Simulation summary

Crystal, Space group, Method, Calculated band gap [eV], lab value
NiSbS (nickel antimonide sulfide), P2₁3, r2SCAN, 0.00, "band gap = 0 eV (metallic, no gap)"
ThTi7O16, P1, r2SCANh, 3.99, -
Mg₂CaAs₂, P3̄m1, G0W0 with spin-orbit coupling, 2.43, -
CdTiB₂O₆, R3̄, DD-r2SCANH with spin-orbit coupling, 5.39, -
Ta₃₂SnSr₇O₈₈, P312, HSE06, 3.59, -
Sc2TeSe2, Fddd, HSE06+D3, 0.52, -
Sn₂MnZnO₆, R3, HSE06, 2.07, -
NaGeSbTe3, Cm, HSE06, 0.60, -
Al₅Fe₂Ti, I4/mmm, r2SCAN, 0.00, -
ZrSe₃ (zirconium triselenide), P2₁/m, r2SCAN+rVV10, 0.61, optical gap = 1.25 eV (ZrSe3 type)
Nb₄Sr₅O₁₅, P3̄c1, r2SCAN+rVV10, 3.42, "band gap = 4.04 eV (powder, diffuse reflectance onset)"
cubic scandium(III) oxide, Ia3̄, HSE06, 5.70, "optical gap = 5.65 eV (polycrystal, Tauc analysis of the UV absorption edge)"